- GeTaSe4 (#12): r²SCAN+rVV10 volume-normalised absorption cross-section of a small spherical particle in water over 400–700 nm 17 μm²/μm³, volume-normalised absorption cross-section of a small spherical particle in water over 700–1350 nm 5.9 μm²/μm³
- Ba2LaAlS5 (#36): HSE06 calculated band gap E_g 3.0 eV
- Sc3Zr2 (#166): r²SCAN E_f 0.1 eV atom⁻¹
- KTl2PaS4 (#10): r²SCAN shifted to the HSE06 gap + SOC refractive index at 589 nm nearly parallel to a* 2.60, b-axis refractive index at 589 nm 2.79, refractive index at 589 nm at 7° to the c axis 3.10
- PtCuAl (Fdd2): r²SCAN unscreened free-carrier plasma energy ħω_p 4.79 eV, lowest principal unscreened plasma frequency 3.19 eV, lowest volume plasmon energy E_p 18.74 eV, plasmonic figure of merit −ε′/ε″ at 633 nm 0.21, solar absorptance of an opaque sample 42 %, visible light transmission (VLT) through a 10 nm film 27 %
- CoRhSb2 (Pmma): HSE06 calculated band gap E_g 0.0 eV
- C10H20N6NiO8S2 (P-1): r²SCAN+rVV10 V/N 9 A^3/atom; vs experiment: volume 9.36 Å³/atom (293 K, diffraction)
- C8H11Br3Ti (#2): r²SCAN + SOC spin-splitting energy ΔE (VB) 0.00 meV, spin-splitting parameter α of the valence band 0.00 eV Å, conduction band spin-splitting energy 0.00 meV, linear spin-splitting coefficient of the conduction band 0.00 eV Å